DFT results

We ran r²SCAN+rVV10 on calcite-type CdCO3 and found that its E_form is -1.55 eV/atom. Experimentally, CdCO3 (R-3c) has a formation enthalpy of -1.556 eV/atom (otavite, 298 K).

When monoclinic Y(NO3)3 in P2_1/c is calculated with an optimally tuned hybrid (PBE-based, with a spin-orbit correction), the computed E_g^dir − E_g (optimally tuned hybrid) is 0.00 eV.

We ran DFT (r2SCAN) on Sc7WB24O48 in P1 and found that its G is 27 GPa and its Young's modulus is 68 GPa.

When orthorhombic Ca2Pd2Sb in Fdd2 is calculated with DFT (r2SCAN), the G is 24 GPa and the Young's modulus is 65 GPa.

When tetragonal PrVO4 in I4_1/amd is calculated with hybrid DFT (HSE06) (remark: 4f levels left out), the computed minimum direct band gap is 4.53 eV and the computed electronic band gap E_g with SOC included is 4.53 eV. When PrVO4 (I41/amd) is measured, the band gap is 3.06 eV (optical absorption).

When a monoclinic Sc5ZrN6(111) slab in C2/m is calculated with BEEF-vdW, on RPBE's structures, the CO adsorption energy (BEEF-vdW) is -1.36 eV.

When monoclinic LuBiO4 in P2/c is calculated with DFT (r2SCAN), the G is 33 GPa and the Young's modulus is 92 GPa.

We ran HSE06+D3 on tetragonal Ag2CdSnTe4 in I-4 (no spin) and found that its E_form is -0.21 eV/atom.

When triclinic Cd3Ta(H2PO3)8·4H2O in P1 is calculated with hybrid DFT (HSE06), the computed band gap is 1.44 eV.

We ran the study of adsorption in HSE06 (starting from r²SCAN+rVV10's structures) on the (011) surface of HfSbTe in Immm and found that its E_ads(H) from HSE06 is 0.55 eV.

We ran hybrid DFT (HSE06) on rhombohedral Ba3Sr4O7 in R-3m and found that its computed minimum direct band gap is 4.05 eV.

When orthorhombic ScAlN2 in Pmc2_1 is calculated with DFT (r2SCAN), the E_form is -1.71 eV/atom.

We ran the study of a defect in DD-RSH-CAM (with r²SCAN's lattice and size correction) on interstitial silver in delafossite CuAlO2 in R-3m and found that its donor level below the CBM (DD-RSH-CAM) is 0.82 eV, its E_A − E_VBM of the defect (DD-RSH-CAM) is 3.82 eV and its DD-RSH-CAM energy separation between the deepest defect level and the nearer of the VBM and CBM is 0.82 eV.

We ran r²SCAN+rVV10 on a monoclinic Mg3Se2S(101) slab in Cc and found that its surface energy σ is 0.68 J/m².

When HgSn3SbP in Imm2 is calculated with r²SCAN+rVV10, the magnetic moment is 0.00 μB/atom.

We ran r²SCANh on Na3As-type Na3Sb and found that its mean atomic volume is 29.1 Å3/atom. In experiments on it, the volume is 29.48 Å³/atom (diffraction).

When tetragonal Ca2TiO4 in I4/mmm is calculated with hybrid DFT (HSE06), the computed band gap is 3.49 eV.

We ran r²SCANh on tetragonal Ba2ZnN2 in I4/mmm and found that its computed band gap is 1.29 eV.

We ran DFT (r2SCAN) on wurtsalt ZnZrN2 and found that its magnetic moment is 0.00 μB/atom.

We ran DFT (r2SCAN) on alpha-SrGeO3 and found that its G is 38 GPa and its Young's modulus is 97 GPa.

We ran PBEsol, harmonic on cubic HfNb3C4 in Pm-3m and found that its PBEsol frequency of the lowest zone-center optical mode (imaginary given as negative) is 183 cm-1, its highest Γ-point phonon frequency without LO-TO splitting (PBEsol) is 643 cm-1, its minimum phonon wavenumber over wave vectors that double the unit cell (DFT-PBEsol, negative when imaginary) is 79 cm-1, its most negative phonon frequency (PBEsol, 0 if no imaginary modes) is 0 cm-1, its maximum phonon frequency (PBEsol) is 725 cm-1 and its mean vibrational frequency calculated with the PBEsol functional is 382 cm-1.

When a NiAs-type TiSb(10-12) slab is calculated with DFT (PBEsol), the work function φ is 4.16 eV.

We ran DFT (r2SCAN) on Ca4AuZr3V8O32 in Cm and found that its E_form is -2.77 eV/atom.

We ran r²SCAN+rVV10 on monoclinic Cu2Cd3Cl8 in C2/m and found that its computed band gap is 1.86 eV.

We ran r²SCAN+rVV10 on a tetragonal SrAl2Te4(100) slab in I422 and found that its surface energy σ is 0.30 J/m².

When triclinic Na3InO3 in P-1 is calculated with DFT (r2SCAN), the computed band gap is 2.08 eV.

When monoclinic CaLuF5 in C2/c is calculated with hybrid DFT (HSE06), the computed band gap is 8.63 eV.

When a tetragonal Ba2TiSi2O8(100) slab in P4bm is calculated with DFT (r2SCAN), the VBM depth below vacuum is 5.90 eV.

We ran DFT (r2SCAN) on orthorhombic PuCu5Al7 in Imm2 and found that its G is 84 GPa and its Young's modulus is 203 GPa.

We ran r²SCAN+rVV10 on cubic NaTb3Se4 in Pm-3m and found that its mean atomic volume is 23.9 Å3/atom.

We ran DFT (r2SCAN) on SnF4 in I4/mmm and found that its mean atomic volume is 13.1 Å3/atom. In the lab, SnF4 (I4/mmm) shows a volume of 13.01 Å³/atom (diffraction).

We ran r²SCAN+rVV10 on orthorhombic Ru2Ir in Cmcm and found that its mean atomic volume is 13.6 Å3/atom.